Simulation summary

tetragonal NiZn(110) slab, 11.3 Å slab
functional: SevenNet-0 (machine-learned potential)
surface energy σ: 1.40 J/m²

MgGeN$_{2}$ (No. 156), Ga dopant on a Ge site (GaGe), sublattice concentration 1/9
functional: GGA-PBEsol
remark: doubtful: the moment doesn't fit the electron count, so bands are partly filled on this k-mesh
theoretical maximum gap around the Fermi energy: 0.325 eV
theoretical gap between the highest occupied and lowest unoccupied levels: 0.000 eV
experiment: MgGeN2 (Pna21): band gap 4.28 eV (film, optical transmittance)

AlN (No. 225)
functional: PBE+D4
remark: doubtful: it includes the strain energy of another functional's geometry
formation energy: -1.47 eV per atom
experiment: AlN (P63mc): formation enthalpy -1.648 eV/atom (298.15 K)

fcc Pd(111) slab, 6.7 Å slab
functional: GGA-PBE
work function: 5.21 eV
experiment: work function 5.67 eV ((111) face, from a review of measurements)

1T'-TaTe2 (C2/m), sheet, 1 layer
functional: rev-vdW-DF2
work function: 5.00 eV

RbYCdAs$_{2}$(010) slab (No. 36), 22.5 Å slab
functional: PBE0@PBE
E$_{vac}$ − E$_{CBM}$: 2.51 eV

KCl (No. 221)
functional: r²SCAN
average volume per atom: 26.7 Å^3/atom
experiment: KCl (Fm-3m): volume 31.08 Å³/atom (298 K, diffraction)

ordered W$_{0.5}$Mo$_{0.5}$Se$_{2}$ (No. 164), neutral Se antisite on the W site (SeW), periodic cell with 36 atoms
functional: DFT-LDA
largest local spin magnetic moment μ$_{spin}$: 0.004 Bohr magnetons

Sn$_{2}$PbSi$_{2}$Ge$_{5}$ (No. 5)
functional: WC
remark: doubtful: it includes the strain energy of another functional's geometry
mixing enthalpy with respect to C2 Sn$_{2}$Si$_{3}$Ge$_{5}$ and C2 Sn$_{2}$Pb$_{3}$Ge$_{5}$: 9.608 meV atom⁻¹

K$_{2}$CdSe$_{2}$O$_{6}$ (No. 166), Bi dopant on a Se site (BiSe), sublattice concentration 1/8
functional: GGA-PBEsol
substitution energy: 2.20 eV

LiZrSiP (No. 129)
functional: PET-OMat-S (machine-learned potential)
elastic constant C$_{44}$: 85.48 GPa
ν$_{H}$: 0.173
aggregate compressional wave velocity V$_{P}$: 6.933 km/s
transverse wave speed c$_{T}$ in a polycrystalline solid: 4.359 km/s
Debye temperature from elastic constants: 569.0 K

Ga2Al5 (R-3m), neutral Ga interstitial, 28-atom cell, Ga-rich
functional: GGA-PBE
defect formation enthalpy ΔH$_{f}$: 1.55 eV

ordered In$_{0.5}$Ga$_{0.25}$Al$_{0.25}$P (No. 6)
functional: GGA-PBEsol
effective mass of electrons: 0.13 m₀

ordered CrBr$_{1.5}$Cl$_{1.5}$, two-dimensional crystal
functional: HSEsol
remark: doubtful: it includes the strain energy of another functional's geometry
mixing energy relative to isostructural CrBr$_{3}$ and CrCl$_{3}$ sheets: 4.721 meV atom⁻¹

TiTaSiGe (Pmm2)
functional: GGA-PBE
formation energy: -0.32 eV per atom

rock-salt HfN
functional: r²SCAN
near-Fermi-level density of states (DOS, window half-width ≈ 0.2 eV): 0.290 states/eV per atom
Fermi-surface average of v$_{F}$: 11.35 10⁵ m/s